1. CdZn₄S₅ (R3m), (101̄0) in-plane biaxial strain of +2.4%: PBEsol electron effective mass m* 0.15 mₑ
2. Al2AsP (P3m1): LDA K0 82 GPa
3. Al₃P₂As (P3m1), (0001) in-plane biaxial strain of -2.4%: r²SCAN total energy per atom referenced to zero strain 15.36 meV/atom, mean in-plane normal stress in the tension-positive convention -4.941 GPa
4. Ti₃ZrSi₄ (Pmmm), (010) in-plane biaxial strain of +0.8%: PBEsol mean atomic volume 15 Å³ per atom
5. Li₃TaO₄ (lithium orthotantalate) (Pmn2₁), -0.5% axial strain in the [001] direction: r²SCAN maximum distance from Li to its first-shell neighbors 2.057 Å
6. Pb₂Sn₂S₃Se (R3m): LDA E_f -0.5 eV/atom
7. Ga5AlAs6 (Pmm2): PBEsol electron effective mass m* 0.04 mₑ
8. ScInGa₂O₆ (R3), +2.4% (0001) biaxial strain, out-of-plane dimension fixed: PBE (remark: without LO-TO splitting) highest Γ-point phonon frequency 573 cm^-1
9. pyrochlore Dy₂Hf₂O₇, +1.5% axial strain in the [110] direction: PBEsol largest on-site spin moment 4.816 μB, tension-positive uniaxial stress 3.767 GPa
10. K₂CrO₄ (potassium chromate) (Cmcm): MACE-MPA-0 (machine-learned potential) (remark: without LO-TO splitting) highest Γ-point phonon frequency 913 cm^-1
11. Ca₂TiSiO₆ (P4/mmm), -0.5% axial strain in the [110] direction: LAK mean atomic volume 10 Å³ per atom; vs experiment: unstrained Ca2TiSiO6 (Fm-3m): volume 10.17 Å³/atom (diffraction)
12. ZrSiO4 (P-4m2): PBEsol mean atomic volume 10 Å³ per atom; vs experiment: ZrSiO4 (I41/amd): volume 10.91 Å³/atom (diffraction)